Computed values

* MgMn2O4 (space group I41/a): DFT (r2SCAN) (remark: not the ground state; doubtful) theoretical max. energy gap near EF 0.842 eV, theoretical HOMO-LUMO energy gap ΔEHL 0.842 eV
* HSi (space group P-3m1), atomically thin sheet, 1L: r²SCAN+rVV10 cleavage energy Ecl 0.15 J/m²
* Ge2Se3Sn2Te5, atomically thin sheet: DFT-LDA (remark: doubtful: it includes the strain energy of another functional's geometry) mixing enthalpy ΔH_mix with respect to SnGeSe4 and SnGeTe4 in the same 2D structure 23.05 meV atom⁻¹
* rutile TiO2 (space group P42/mnm), (110) surface, 9.7 Å film: DFT (PBEsol) E_vac − E_CBM 5.86 eV [observed: TiO2 (rutile, P42/mnm): electron affinity = 4 eV (single crystal, derived from Au barrier height, assuming effective mass 9 m0, Au Schottky barrier)]
* SeTeZr (space group P3m1), atomically thin sheet, 5-layer: PBE+SOC near-Fermi-level density of states (DOS, window half-width ≈ 0.2 eV) 0.270 states/eV per atom
* CNNb2(11-20) (space group P3m1), 9.8 Å slab: DFT (r2SCAN) (remark: doubtful: it includes the strain energy of another functional's geometry) surface energy σ 1.53 J/m²
* AlAsIn2P2 (space group Imm2), neutral As-site vacancy, 30-atom host supercell: DFT-LDA (remark: doubtful) net spin magnetic moment per cell 0.120 μ_B, maximum local spin moment 0.011 μ_B
* Cl8TiZr (space group P2): PET-MAD-S 1.6+D3(BJ) (machine-learned potential) Voigt–Reuss–Hill shear modulus 7.87 GPa, VRH Young's modulus 19.74 GPa, ω_max(Γ) of the simulation cell 446.0 cm⁻¹, formation energy referenced to the P2/c phases of ZrCl4 and TiCl4 1.861 meV atom⁻¹, Hill-averaged Poisson ratio 0.255
* Co2NiSi6(11-20) (space group P-3m1), 3.8 Å slab: DFT (PBEsol) E_vac − EF 4.78 eV
* CuKS2(1 0 0) (space group Cmcm), 8.1 Å slab: PBEsol+D3(BJ) ionization potential (IP) 4.56 eV
* GaAlO3 (space group R3c), Pb substituting for Ga, 1 in 8: DFT (PBE) substitutional energy 4.34 eV
* NaLaCd4P4 (space group P2/m), (100) surface, 21.0 Å film: DFT (PBE) ionization potential (IP) 4.26 eV
* Pb2SSe(1 1 0) (space group P4/mmm), 9.0 Å slab: DFT (PBE) ionization potential (IP) 4.29 eV
* GaGe2SbTe5 (space group P3m1), Pb on the Sb site, 1 out of 4: rVV10 cell length a 4.278 angstrom, c 17.04 angstrom, average nearest-neighbor distance at the 6-coordinate dopant site 3.223 angstrom, relative variation of the volume per atom 0.210 %
* NiB (space group Cmcm), (001) surface, 6.0 Å film: DFT (PBE) surface energy σ 2.49 J/m²
* stishovite (O2Si) (space group P42/mnm), (0 0 1) face, 4.0 Å slab: DFT (PBE) (remark: doubtful: it includes the strain energy of another functional's geometry) surface energy σ 2.78 J/m² [observed: O2Si (amorphous): mean surface energy = 0.259 J/m² (296 K, heat of solution)]
* rock-salt OZn (space group Fm-3m): DFT (r2SCAN) bulk modulus B 193 GPa [observed: bulk modulus = 194 GPa (powder, 300 K, high-pressure X-ray diffraction)]
* NiPtSi2 (space group Pmc21): DFT (PBEsol) formation enthalpy -0.66 eV per atom
* pyrite-type CuSe2(0 0 1), 6.1 Å slab: DFT (PBE) theoretical Eg 0.00 eV [observed: bulk CuSe2 (Pa-3): band gap = 0 eV (a metal, no gap)]
* AuPt, (110)-oriented film, ~12 Å thick ({100} of the parent cubic lattice), outermost Au replaced by Hg: PW91 E_vac − EF 5.04 eV
* hawleyite (CdS): PBE+D3 volume 25.3 Å³ per atom [observed: volume = 24.81 Å³/atom (diffraction)]
* Mg8S6SeTe (space group Cm), Al on the Mg site (site 6 of 8), 6.25% Al doping: DFT (PBEsol) cell length a 27.32 angstrom, lattice constant b 4.113 angstrom, c 7.107 angstrom, average nearest-neighbor distance at the 4-coordinate dopant site 2.340 angstrom, relative variation of the volume per atom -0.180 %
* scheelite LaNbO4(0 0 1), 8.8 Å slab: rev-vdW-DF2 (remark: doubtful: it includes the strain energy of another functional's geometry) surface energy σ 0.91 J/m²
* Hf3SSe5 (space group P3m1), neutral S-site vacancy, 36-atom host supercell: r²SCAN+D3(BJ) mean radial shift ⟨Δr⟩ of the defect's first neighbours (negative if inward) 0.079 angstrom, displacement d_max of the most displaced host atom 0.080 angstrom